First-principles data

orthorhombic PtPd3V4 [Fmm2], with the lattice vectors of Ti4Pd3Pt
functional: AM05
net magnetic moment: 0.22 μB per atom

monoclinic GaCoInF6 [C2]
functional: GGA-PBEsol
bulk modulus: 40 GPa

monoclinic C20H8N2S4 [P2_1]
functional: HSE12
mean electron effective mass: 4.30 electron masses

tetragonal GaNi6Mg [P4/mmm], with the lattice vectors of MgPt6Ga
functional: GGA-PBEsol
density of states within about 0.2 eV of the Fermi level: 1.201 states/eV per atom
spin polarisation near the Fermi level: -68.39 %
largest spin moment on one atom: 0.465 μB

tetragonal PbHfMg2 [P4/mmm]
functional: GGA-PBEsol
density of states within about 0.2 eV of the Fermi level: 0.454 states/eV per atom
mean Fermi velocity: 5.977 10⁵ m/s

trigonal Pt2Zr2Se5Te3 [P3m1], biaxial ε_∥ = -2.4%, (0001) plane
functional: r2SCAN+D3(BJ)
lattice constant a: 3.764 Å
lattice constant c: 23.84 Å
density: 7.664 g/cm³
mean distance to the nearest neighbour: 2.641 Å
shortest distance from Pt to its first shell of neighbours: 2.540 Å
longest distance from Pt to its first shell of neighbours: 2.629 Å

cubic RhMnTe [F-43m]
functional: LDA
density of states within about 0.2 eV of the Fermi level: 0.447 states/eV per atom
mean Fermi velocity: 4.719 10⁵ m/s
spin polarisation near the Fermi level: 92.51 %
largest spin moment on one atom: 4.027 μB

trigonal AlPSiS [P3m1]
functional: rev-vdW-DF2
mean electron effective mass: 0.50 electron masses

rhombohedral Zn3HgSe3Te [R3m]
functional: Stillinger-Weber (force field)
volume: 25.4 Å³ per atom

hexagonal Al2Mg2O5 [P6_3/mmc]
functional: GGA-PBEsol
lowest optical phonon at the zone centre (negative if imaginary): 48.26 cm⁻¹
mean electronic relative permittivity: 3.201
reflectance at 589 nm: 8.654 %
refractive index at 589 nm: 1.834
extinction coefficient at 589 nm: 0.000
refractive index at 193 nm: 2.057

monoclinic Pt5Cr [Pm], under uniaxial strain of -1.2% in the [010] direction
functional: HSE
volume: 15.1 Å³ per atom

MnPt [P4/mmm]
functional: AM05
net magnetic moment: 0.00 μB per atom

nitronium nitrate (N2O5)
functional: HSE06+D3
theoretical smallest direct gap: 3.065 eV

trigonal NiCo [P-3m1]
functional: PET-OMat-S (machine-learned potential)
formation energy: 0.00 eV per atom

rhombohedral NbSc2LiO6 [R3]
functional: HSE
volume: 11.6 Å³ per atom

cubic VBaO3 [Pm-3m]
functional: PBEsol+DMFT
largest lasting moment of a d shell in the paramagnet: 0.453 μB
largest instantaneous moment of a d shell: 1.597 μB
mass enhancement of the quasiparticles: 1.685

Ba3As2Sb [P-62m]
functional: GGA-PBEsol
volume: 37.4 Å³ per atom

monoclinic BiAu6Ag2Sb [C2]
functional: HSE
theoretical band gap: 0.00 eV

WMo3 [P2/m], -0.75% uniaxial strain along [001]
functional: GGA-PBEsol
density of states within about 0.2 eV of the Fermi level: 0.587 states/eV per atom
mean Fermi velocity: 7.135 10⁵ m/s
energy relative to the unstrained cell: 1.049 meV/atom
uniaxial stress, positive in tension: -2.751 GPa

Ti6TlInN2 [P4/mmm]
functional: GGA-PBEsol
reflectance at 589 nm: 55.11 %
refractive index at 589 nm: 4.796
refractive index at 193 nm: 1.341
extinction coefficient at 193 nm: 2.342

RbK2Cu3Sb2 [R-3m], on the lattice of RbK2Cu3As2
functional: GGA-PBEsol
theoretical band gap: 0.79 eV

Cu2CrSe4 [I-42m], -1% uniaxial strain along [001]
functional: r2SCANh
theoretical band gap: 0.79 eV

rhombohedral Li4CaSb2 [R-3m]
functional: DD-RSH-CAM
theoretical band gap: 1.20 eV

Na2NiO2 [Immm]
functional: GGA-PBEsol
hole mass (harmonic mean over directions): 3.494 m_e

monoclinic Ge2H12Ga2N2 [P2_1/c]
functional: rVV10
remark: without LO-TO splitting
highest zone-center phonon frequency: 3349 cm⁻¹

EuAg2Ga2 [I4/mmm]
functional: GGA-PBEsol
formation energy: -0.37 eV per atom

cubic NpCs2Br6 [Fm-3m]
functional: PBEsol+SOC
remark: not the ground state
largest spin moment on one atom: 2.813 μB
largest orbital moment on one atom, in size: 3.887 μB

rhombohedral LaRbSe2 [R-3m]
functional: CHGNet 0.3.0 (machine-learned potential)
volume: 34.7 Å³ per atom
measured: volume = 33.60 Å³/atom (153 K, diffraction)

monoclinic NpSi [P2_1/m], biaxial ε_∥ = +4.5%, (100) plane
functional: MS-B86bl
net magnetic moment: 0.00 μB per atom

trigonal Mg2TlCsSb2 [P-3m1]
functional: GGA-PBEsol
lowest optical phonon at the zone centre (negative if imaginary): 44.36 cm⁻¹

rhombohedral CrCuS2 [R3m]
functional: GGA-PBEsol
volume: 17.7 Å³ per atom
measured: volume = 16.35 Å³/atom (diffraction)

Cs2AgBr7 [I4/mmm]
functional: LDA
remark: doubtful: the gap is so narrow that the bands may be crossed or inverted
theoretical band gap: 0.14 eV